First-principles data

According to PET-MAD-S 1.6 (machine-learned potential), BAlN2 in P3m1, trigonal has a cell volume per atom of 8 Å^3/atom.
At the r²SCAN level, TaVO5 in P21/m (-3% biaxial strain in the (010) plane) shows a mh* (harmonic average over directions) of 2.111 m_0, an E(ε) − E(0) of 24.42 meV per atom and a mean in-plane stress σ∥ (positive = tensile) of -10.95 GPa.
According to PBEsol, wurtzite indium phosphide (+2% biaxial strain in the (0001) plane, other dimensions held) has an E(ε) − E(0) of 8.919 meV per atom and a mean in-plane stress σ∥ (positive = tensile) of 2.997 GPa.
According to PBEsol, Al2InGaO6 (aluminum indium gallium oxide) in R3, rhombohedral has a cell parameter a of 5.035 angstrom, a unit-cell edge length c of 13.43 angstrom, a density ρ of 5.654 g/cm3, an average nearest-neighbor distance of 1.922 angstrom, a shortest Al nearest-neighbour distance of 1.889 angstrom and a first-shell Al bond distance (max.) of 2.008 angstrom.
At the MACE-MPA-0 (machine-learned potential) level, ScTiCu2 intermetallic in P4/mmm, tetragonal (-3.6% biaxial strain in the (001) plane, other dimensions held) shows an E(ε) − E(0) of 29.04 meV per atom and a mean in-plane stress σ∥ (positive = tensile) of -8.634 GPa.
At the r²SCAN level, GaBP2 in R3m (-3% biaxial strain in the (0001) plane) shows a cell parameter a of 3.422 angstrom, a unit-cell edge length c of 17.79 angstrom, a density ρ of 3.936 g/cm3, an average nearest-neighbor distance of 2.053 angstrom, a shortest Ga nearest-neighbour distance of 2.223 angstrom and a first-shell Ga bond distance (max.) of 2.332 angstrom.
At the PBE level, GaAlO3 in R32 shows a density ρ of 5.097 g/cm3, an average nearest-neighbor distance of 1.915 angstrom, a cell parameter a of 4.942 angstrom, a unit-cell edge length c of 13.37 angstrom and an average distance from the Ga site to its 6 nearest neighbors of 2.021 angstrom.
At the PBE+U level, Sr6Mn2Rh3O15 (strontium manganese rhodium oxide) in R32, rhombohedral shows a formation enthalpy of -2.3 eV/atom.
At the LDA level, ordered Cd0.625Hg0.375Te in Pm, monoclinic (+3% biaxial strain in the (010) plane) shows a first-shell Hg bond distance (max.) of 2.835 angstrom and an out-of-plane strain ε⊥ for the (010) orientation of -2.884 %.
At the PBEsol level, Nb2TiTaO8 (niobium titanium tantalum oxide) in Cm, monoclinic shows a density ρ of 5.825 g/cm3, an average nearest-neighbor distance of 1.912 angstrom, a cell parameter a of 12.63 angstrom, a cell length b of 3.885 angstrom, a unit-cell edge length c of 6.721 angstrom and a β (conventional cell) of 110.3 degrees.
According to PET-OMat-S+D3(BJ) (machine-learned potential), Sc3Y2N5 (scandium yttrium nitride) in I4/mmm, tetragonal has a bulk modulus B of 180 GPa.
According to MACE-MPA-0 (machine-learned potential), LiCa2BiO4 (lithium calcium bismuth oxide) in P4/mmm, tetragonal has a cell volume per atom of 15 Å^3/atom.
According to PBE, LaAl2Ge2 in P-3m1 has an electronic density of states near the Fermi level (within about 0.2 eV) of 0.368 states/eV per atom.
According to LDA, W3SnS5Se3 in P3m1, trigonal (-4.5% uniaxial strain along [11-20]) has an electronic density of states near the Fermi level (within about 0.4 eV) of 0.167 states/eV per atom.
According to PBE, CrNbO4 in Cmmm (+0.75% uniaxial strain along [010]) has an electronic density of states near the Fermi level (within about 0.2 eV) of 0.162 states/eV per atom, a spin polarization P close to the Fermi level of 92.75 %, a largest local magnetic moment (spin contribution) of 2.326 Bohr magnetons, an E(ε) − E(0) of 0.625 meV per atom and a uniaxial stress (+ tensile, − compressive) of 2.353 GPa.
According to revPBE, Zr3NbTi4Si8 (zirconium niobium titanium silicide) in Pmm2, orthorhombic has a cell volume per atom of 16 Å^3/atom.
According to revTPSS, Ta2CuAl intermetallic in Pmmm, orthorhombic has an electronic density of states near the Fermi level (within about 0.2 eV) of 0.531 states/eV per atom.
According to RPBE, yttrium platinum bismuthide (YPtBi) in F-43m, cubic (remark: without LO-TO splitting) has a maximum zone-center phonon frequency (no LO-TO splitting) of 150 cm^-1.
According to GFN1-xTB (tight binding), rock-salt indium nitride has a cell volume per atom of 14 Å^3/atom. Experiment gives InN (P63mc) a volume of 15.39 Å³/atom (diffraction).
According to r²SCAN, Mn3Al2Ge4O14 in P321 has a largest local magnetic moment (spin contribution) of 4.610 Bohr magnetons.
According to r²SCAN, a two-dimensional crystal of WSSe (+1% biaxial strain in its plane) has a mh* (harmonic average over directions) of 2.108 m_0, an E(ε) − E(0) of 3.093 meV per atom and an avg. in-plane σ2D (tension > 0) of 1.663 N/m.
At the SevenNet-0 (machine-learned potential) level, ordered Ta0.5Nb0.5Co2 in P-6m2, hexagonal (+2.4% biaxial strain in the (0001) plane, other dimensions held) shows an E(ε) − E(0) of 20.62 meV per atom and a mean in-plane stress σ∥ (positive = tensile) of 10.17 GPa.
According to LDA, MgSbF5 in P21/c, monoclinic (+1.6% biaxial strain in the (010) plane) has a calculated lowest direct band-gap energy E_dir of 4.052 eV.
At the LDA level, ZrSnS4 (zirconium tin sulfide) in P2/m, monoclinic (-2% uniaxial strain along [001]) shows a lowest ω_opt(Γ) (< 0 if imaginary) of 44.86 cm^-1.